| formula | space group | system | method | remark | result | observed |
|---|---|---|---|---|---|---|
| Fe4GaAl3 | P2/m | - | revTPSS | - | D_calc 6.64 g/cm³; N(E_F) 0.58 per eV per atom | - |
| layered perovskite Sr2RuO4 | I4/mmm | - | DFT-r2SCAN | - | rigidity modulus 78 GPa; elastic modulus 199 GPa | shear modulus = 66.79 GPa (single crystal, 295 K) |
| Cu2Al2Se3S(101) slab | #5 | - | r2SCAN+rVV10 | - | surface energy per unit area 0.69 J/m² | - |
| ordered Mg0.8Cd0.2Se | #160 | - | G0W0@r2SCAN | - | G0W0-corrected r2SCAN minimum direct band gap 3.21 eV; energy difference between the lowest direct and fundamental quasiparticle gaps (G₀W₀, r²SCAN starting point) 0.00 eV | - |
| rubidium indium molybdate | #164 | - | G0W0@r2SCAN | - | calculated difference between the direct and fundamental G0W0 band gaps without excitonic effects 0.01 eV | - |
| B3 magnesium sulphide | - | - | r2SCAN+rVV10 | - | magnetic moment 0.00 Bohr magnetons per atom | - |
| SbAsSe3 | #14 | light: 638, lifetime: 1, gap: HSE06, bands: semilocal, electron mobility: 45, hole mobility: 70, shift: -0.06 | HSE06, with r2SCAN's spin-orbit correction and a shift set by hand | with an input set by hand | calculated bandgap of the PV cell absorber 1.61 eV | - |
| ErMg3Ni8 | #160 | - | DFT-r2SCAN | - | B_0 138 GPa | - |
| Li3Ca2SbO6 | #12 | - | AFQMC on cohesion (with the RPA's size correction) | - | E_coh (AFQMC) 4.756 eV/atom; correlation fraction of the cohesive energy (E_coh^corr/E_coh) 38 % | - |
| chalcopyrite CaGeN2 | - | - | DFT-HSE06 | - | calculated band-gap energy 4.00 eV | - |
| phosphoryl bromide(011) slab | #62 | - | r2SCAN+rVV10 | - | surface energy per unit area 0.15 J/m² | - |
| La2CuS4 | P21/c | - | DFT-HSE06 | - | calculated band-gap energy 2.47 eV | - |
| Ca2TaMoO6 | #14 | - | r2SCAN+U | - | maximum local moment m_max 1.70 μ_B; magnetization 0.00 T; E(lowest non-FM order) − E(FM) -14 meV per magnetic atom | - |
| Pb2SiSe4 | #14 | - | DFT-HSE06 | - | calculated band-gap energy 2.20 eV | - |
| MgAl2SiN4 | #121 | - | r2SCANh | - | formation energy -1.48 eV/atom | - |
| Mg5VO6 | C2/m | - | r2SCAN+U | - | magnetic moment 0.00 Bohr magnetons per atom | - |